Calculated properties

r²SCAN predicts that A15 V3Co has a room-temperature resistivity of 23 micro-ohm cm.
r²SCAN predicts that LuNi2B2C in I4/mmm has a room-temperature resistivity of 41 micro-ohm cm. Experiment gives it a resistivity of 47 μΩ cm (single crystal, 300 K).
PBEsol + spin-orbit coupling gives face-centered cubic Au a room-temperature resistivity of 3 micro-ohm cm. As measured, Au (Fm-3m) has a resistivity of 2.2 μΩ cm (fcc, 293 K).
r²SCAN predicts that lanthanum aluminum silicide (LaAlSi2) in No. 164 has a room-temperature resistivity of 29 micro-ohm cm.
r²SCAN predicts that cobalt nickel silicide (Co3NiSi8) in No. 221 has a room-temperature resistivity of 9 micro-ohm cm.
PBEsol gives tungsten manganese boride (W2MnB2) in No. 127 a room-temperature resistivity of 26 micro-ohm cm.
r²SCAN gives intermetallic BaAuGa in No. 198 a room-temperature resistivity of 59 micro-ohm cm.
r²SCAN predicts that yttrium copper germanide (YCuGe) in No. 194 has a room-temperature resistivity of 49 micro-ohm cm.